Simulation summary

AlAsGa2Te3 (010) [Cm], 10.2 Å thick layer / DFT-r2SCAN / electron affinity: 4.14 eV
HBiSe2O6, neutral Se vacancy (site 1 of 2) in a sheet, 30-atom cell / MS1 (remark: doubtful) / electron affinity: 3.89 eV
monoclinic Cl3CsSn (001), 15.3 Å thick layer / DFT-PBEsol / electron affinity: 3.15 eV [expt.: Cl3CsSn (Pm-3m): electron affinity 3.47 eV (film, IPES aligned with DFT DOS)]
As2STe2 [R-3m], nanosheet, 3 layers thick / MS-PBEl / electron affinity: 3.95 eV
Ti2Sn3S4Se6 [Cm], sheet, 1 layer / HISS (remark: doubtful) / electron affinity: 5.30 eV
CdPb4S5 (100) [Immm], 8.2 Å thick layer / HISS (remark: doubtful: the cells may differ in a second way, such as a distortion that only some of them made, so their differences needn't come from the stated change) / electron affinity: 3.03 eV
BaCd2Cs2O4 (010) [C2/m], 7.9 Å thick layer / rVV10 / electron affinity: 2.21 eV
ordered MgS0.5Se0.5 (110) [I-42d], 8.2 Å thick layer / GAM / electron affinity: 3.17 eV
As2SeTe2, nanosheet / HISS / electron affinity: 3.96 eV
CaO2, (001)-oriented film, approximately 14 Å thick, with Ba on the outermost Ca sites / DFT-PBEsol (remark: doubtful) / electron affinity: 0.59 eV
O6SrTa2 (10-11) [P-31m], 10.4 Å thick layer / DFT-r2SCAN / electron affinity: 2.58 eV
AgGaS4Zn2, (100)-oriented film, ~11 Å thick ({110} of the parent tetragonal lattice), outermost S replaced by O / SOGGA / electron affinity: 4.65 eV
AgLuTe2 (101) [P-42_1m], 7.7 Å thick layer / DFT-PBEsol / electron affinity: 3.90 eV
AlLuMgO4 (11-20) [R3m], 8.4 Å thick layer / optB88-vdW / electron affinity: 2.08 eV
GeKNO (100) [Pca2_1], 5.7 Å thick layer / GAM / electron affinity: 1.88 eV
Br4CrLi [P2/m], nanosheet, 2 layers thick / rVV10 / electron affinity: 5.40 eV
PtS6Sn2 [C2/m], nanosheet, 1 layer thick / rev-vdW-DF2 / electron affinity: 5.06 eV
MgMnF4 [C2/c], (001) surface, 7.3 Å film / DFT-HSE06 / electron affinity: 2.61 eV
H3CdSI3 [P1], sheet, 4 layers / HSE06+D3 (remark: doubtful) / electron affinity: 2.92 eV
BeK4P2 (11-20) [R-3m], 13.8 Å thick layer / r2SCAN+D3(BJ)-ATM / electron affinity: 1.87 eV
Ga2In6Se7Te, Cd substitutional on In (site 3 of 6) in a sheet, 1-in-12 replacement / DFT-r2SCAN / electron affinity: 5.58 eV
Cd4HgS4Se (11-20) [R3m], 8.3 Å thick layer / HISS+SOC / electron affinity: 4.07 eV
Bi3CuO6 (110) [P2/m], 12.6 Å thick layer / optB86b-vdW / electron affinity: 5.01 eV
BaCdBiF, (100) film, about 9 Å thick (on the ordered crystal's own axes), with Sb for the outermost Bi / DFT-r2SCAN / electron affinity: 2.08 eV
O3SrTc, (110)-oriented film, ca. 10 Å thick, in the ordered crystal's own setting / DFT-HSE06 / electron affinity: 2.76 eV
Zn2Ge3O8 [C2/m], (100) surface, 14.4 Å film / DFT-r2SCAN / electron affinity: 3.46 eV
AuRbSe (100) [Cmcm], 13.5 Å thick layer / DFT-HSE06 / electron affinity: 2.28 eV
CaO3Ti (10-11) [R-3], 13.1 Å thick layer / r2SCAN+rVV10 / electron affinity: 1.27 eV
CKNO (11-20) [R3m], 6.2 Å thick layer / DFT-PBEsol / electron affinity: 1.26 eV
Ag2O6TeZn2 (010) [C2/m], 9.2 Å thick layer / DFT-r2SCAN / electron affinity: 4.04 eV
SSeSn [P2/m], nanosheet, 2 layers thick / HSEsol / electron affinity: 5.09 eV
AlCl6Fr2Na (110) [Fm-3m], 7.3 Å thick layer / r2SCAN+rVV10 / electron affinity: 2.22 eV